TiO2-B / PBEsol / a-axis lattice constant: 12.18 Å / unit-cell parameter b: 3.734 Å / cell parameter along the c axis: 6.537 Å / D_calc: 3.732 g cm⁻³ / average distance from each atom to its closest neighbor: 1.852 Å / β (conventional cell): 107.0 degrees [expt.: a = 12.179, b = 3.741, c = 6.525 Å (powder, diffraction, on the paper's own axes), density = 3.73 g/cm³ (TiO2(B), monoclinic)]
hexagonal WTiSe4 in P-6m2, no. 187 / PBEsol / DOS near EF (about ±0.2 eV): 0.238 states/eV per atom
rhombohedral La2Au4AgPb in R-3m, no. 166, biaxial ε∥ = -3%, (10-10) plane / PBE / atomic volume: 23.8 Å^3/atom
AlBNP in R3m / revPBE+D3(BJ) / calculated direct band gap: 1.716 eV
cubic WO3 / PBE / bulk modulus B: 232 GPa [expt.: WO3 (P21/c): bulk modulus = 27 GPa]
orthorhombic YAl2N3 in Cmc21, no. 36, uniaxially strained by -1% along [010] / SevenNet-0+D3(BJ) (machine-learned potential) / atomic volume: 12.3 Å^3/atom
cubic TiS2 / GFN1-xTB (tight binding) / atomic volume: 18.8 Å^3/atom [expt.: TiS2 (C2/m): volume = 39.12 Å³/atom (diffraction)]
orthorhombic NiSi in Pmmn, no. 59, uniaxially strained by -0.75% along [100] / PET-OMat-S (machine-learned potential) / min. optical phonon freq. at Γ (imag. as negative): 183.7 cm-1
PtCuGa in F-43m / PBEsol / min. optical phonon freq. at Γ (imag. as negative): 121.1 cm-1
zinc-blende CdS in F-43m / PBE / formation energy: -0.63 eV/atom [expt.: formation enthalpy = -147.6 kJ/mol (powder, 298 K, oxide melt drop solution calorimetry)]
orthorhombic Sn2GeSiO8 in Cmmm, no. 65, biaxial ε∥ = +3%, (001) plane / rigid-ion Morse (force field) / atomic volume: 10.8 Å^3/atom
orthorhombic Al4PAs3 in Amm2, no. 38 / r2SCAN / min. optical phonon freq. at Γ (imag. as negative): 79.88 cm-1 / ⟨ε∞⟩: 7.977 / polarization-averaged long-wavelength refractive index: 2.824
CuZn2I6, sheet, at the lattice parameters of CuNi2I6 / PBE (remark: doubtful) / DOS at the Fermi level: 0.302 states/eV per atom / electron spin polarization in an energy window around EF: -56.62 % / largest atomic spin magnetic moment: 0.227 μB
hexagonal GaC6 in P6/mmm, no. 191 / PET-OMat-S (machine-learned potential) (remark: doubtful: it relaxed to a cell whose proportions differ from the given one's by over 8%) / atomic volume: 16.4 Å^3/atom
trigonal CaCdNi5Zn5 in P3m1, no. 156 / r2SCAN / DOS near EF (about ±0.4 eV): 0.604 states/eV per atom
orthorhombic AgAu3O8 in Amm2, no. 38 / rev-vdW-DF2 / formation energy: 0.09 eV/atom
tetragonal CsPbBr2I in P4/mmm, no. 123 / PBEsol / a-axis lattice constant: 5.881 Å / cell parameter along the c axis: 6.283 Å / D_calc: 4.790 g cm⁻³ / average distance from each atom to its closest neighbor: 3.224 Å / shortest center-to-vertex distance in the Pb coordination polyhedron: 2.940 Å / longest Pb bond length in the first coordination shell: 3.141 Å
monoclinic YInN2 in P21/m, no. 11 / GLLB-SC / calculated electronic band gap: 1.50 eV
MnTe in P63/mmc, at 3 GPa / LDA / average vF: 3.339 10⁵ m/s / largest atomic spin magnetic moment: 3.914 μB [expt.: MnTe (NiAs type, P63/mmc) at ambient pressure: ordered moment = 5 μB (for Mn)]
ZrTiSnS6, sheet, on the lattice of ZrTiSnSe6 / r²SCAN+rVV10 / calculated direct band gap: 1.376 eV
orthorhombic HfPtSi in Pnma, no. 62, biaxial ε∥ = +1%, (001) plane / PBEsol / strain energy per atom: 3.526 meV per atom / ⟨σ∥⟩ (tension positive): 3.581 GPa
trigonal RuRhNi in P3m1, no. 156 / r2SCAN (remark: doubtful) / largest atomic spin magnetic moment: 0.627 μB
cubic NbZn2 in Fd-3m, no. 227, at the lattice parameters of ZrZn2 / r2SCAN / DOS near EF (about ±0.2 eV): 0.421 states/eV per atom
monoclinic Mo4Se4TeS3 in Cm, no. 8, uniaxially strained by +3% along [100] / PBE+D3(BJ) / reciprocal of the direction-averaged inverse hole effective mass: 1.147 m_0 / strain energy per atom: 2.695 meV per atom / stress along the uniaxial loading direction (positive for tension): 1.323 GPa